Calculated properties

[DFT-PBE] ZnPdSr2Si6 (Cm, No. 8): volume = 19 Å3/atom
[DFT-PBE] AlGa5P6 (P3m1, No. 156): a-axis length = 3.881 Å, c = 19.18 Å, density = 3.727 g cm⁻³, mean NN distance = 2.381 Å, d_min(P–first shell) = 2.377 Å, maximum first-shell P–neighbour separation r_max = 2.394 Å
[PBE+U] Ru2EuBP (Cmcm, No. 63): largest on-site spin moment = 6.620 μB
[DFT (LDA)] Sn4S3Se, nanosheet (remark: doubtful): E_vac − E_CBM = 3.7 eV
[PBE+U] NiKNaF4 (I4mm, No. 107): largest on-site spin moment = 1.848 μB
[SCAN] AlWMo2 (P2/m), -1.6% biaxial strain in the (100) plane: density of states N(E) averaged over approximately E_F ± 0.2 eV = 0.643 states/eV per atom, mean carrier speed at the Fermi energy = 4.407 10⁵ m/s
[TPSS] Ir2NbWO8 (Pmmm, No. 47): density of states N(E) averaged over approximately E_F ± 0.4 eV = 0.304 states/eV per atom
[DFT (LDA)] AlGaIn2N4 (Pm, No. 6): effective mass of electrons = 0.10 mₑ
[PET-OMat-S (machine-learned potential)] NiLi2As2 (Cmcm, No. 63): shear modulus (VRH average) = 26.97 GPa, VRH-averaged elastic modulus E = 68.38 GPa, isotropic Poisson ratio (VRH) = 0.268, polycrystalline longitudinal sound velocity = 4.380 km/s, S-wave velocity of the polycrystalline material = 2.466 km/s, elastic Debye temperature θ_D = 319.9 K
[DFT-PBE] V2S5 (vanadium pentasulfide) (I4/mmm, No. 139), 1.5 GPa: density of states N(E) averaged over approximately E_F ± 0.2 eV = 0.652 states/eV per atom
[GFN1-xTB (tight binding)] Ge5C3 (P-43m, No. 215): bulk modulus K = 121 GPa
[DFT-PBE] AlGaAs2 (Cm, No. 8): orientationally averaged effective hole mass (harmonic average) = 0.163 mₑ
[DFT-PBE] MoW3O12 (Pmm2, No. 25), uniaxial [010] strain of +2.4%, laterally clamped: mean NN distance = 1.843 Å, d_min(O–first shell) = 1.719 Å, maximum first-shell O–neighbour separation r_max = 1.932 Å
[DFT-PBEsol] MoNbZrN3 (P2_1/m, No. 11): density of states N(E) averaged over approximately E_F ± 0.4 eV = 0.215 states/eV per atom
[WC] NiAs-type iron(II) telluride: total magnetic moment per atom = 0.9 μ_B/atom
[GFN1-xTB (tight binding)] SnGe (P6_3mc, No. 186), uniaxial [0001] strain of +2.4%: strain energy = 4.646 meV/atom, σ_uniaxial (tensile > 0) = 2.041 GPa
[DFT-PBE] SnSiGe2 (Pm, No. 6): volume = 26 Å3/atom
[DFT-r2SCAN] MgGeN2 (P3m1), -1.5% uniaxial strain along [0001]: calculated E_g (direct) = 0.612 eV [experimental value: MgGeN2 (Pna21): band gap = 4.28 eV (film, optical transmittance)]
[DFT-PBE] SnSi4C5 (I-4m2, No. 119), applied [110]–[001] shear of +1.12%: effective mass of electrons = 0.30 mₑ
[DFT-PBEsol] TaSTe (F-43m) (remark: doubtful: the cell is unstable against strain in DFT): C11 = 15.32 GPa, C12 = 66.60 GPa, C44 = -10.00 GPa
[PET-OMat-S (machine-learned potential)] Ni3CoSi2 (P-3m1, No. 164): volume = 11 Å3/atom
[MACE-MPA-0 (machine-learned potential)] SnSr2S4 (Ama2, No. 40), ε_biax = +2.4% in the (010) plane, all other strains zero: strain energy = 8.080 meV/atom, mean in-plane stress σ_∥ (positive = tensile) = 1.816 GPa
[HSE06@PBE] InGaO3 (C2/m, No. 12), 6 GPa: calculated E_g (direct) = 3.232 eV [experimental value: InGaO3 (β-Ga2O3 type, C2/m) at ambient pressure: band gap = 3.3 eV (approximate)]
[PBE+D3(BJ)] Nb4SSe7 (P3m1, No. 156) (remark: doubtful): density of states N(E) averaged over approximately E_F ± 0.4 eV = 0.695 states/eV per atom
[MACE-MPA-0 (machine-learned potential)] VTi3ZrN5 (I4mm, No. 107): formation energy from the elements = -1.6 eV per atom
[PET-OMAD-S+D3(BJ) (machine-learned potential)] In4SeS3 (P-3m1, No. 164), ε_biax = +2% in the (0001) plane, all other strains zero: strain energy = 6.356 meV/atom, mean in-plane stress σ_∥ (positive = tensile) = 1.905 GPa
[SevenNet-l3i5 (machine-learned potential)] Al5Au2 (I4/mmm, No. 139), 8 GPa: volume = 16 Å3/atom
[DFT-PBEsol] GeSi5 (Pmma, No. 51), uniaxial [010] strain of -2.4%: strain energy = 5.921 meV/atom, σ_uniaxial (tensile > 0) = -3.866 GPa
[DFT-r2SCAN] HfZrO4 (HZO) (P-4m2, No. 115) (remark: doubtful: it includes the strain energy of another functional's geometry): formation energy from the elements = -3.8 eV per atom
[DFT-PBE] Cu3Au-type InPt3: C44 = 81.80 GPa, isotropic Poisson ratio (VRH) = 0.352, polycrystalline longitudinal sound velocity = 4.018 km/s, S-wave velocity of the polycrystalline material = 1.919 km/s, elastic Debye temperature θ_D = 252.0 K [experimental value: Debye temperature = 272 K (Cu3Au type, calorimetric, extrapolated to 0 K)]
[DFT-PBEsol] GeSi3O8 (C2, No. 5), +0.5% equibiaxial strain in (001): effective mass of electrons = 0.62 mₑ
[DFT-PBEsol] Hg4S2SeTe (P3m1, No. 156) (remark: doubtful): formation energy from the elements = -0.1 eV per atom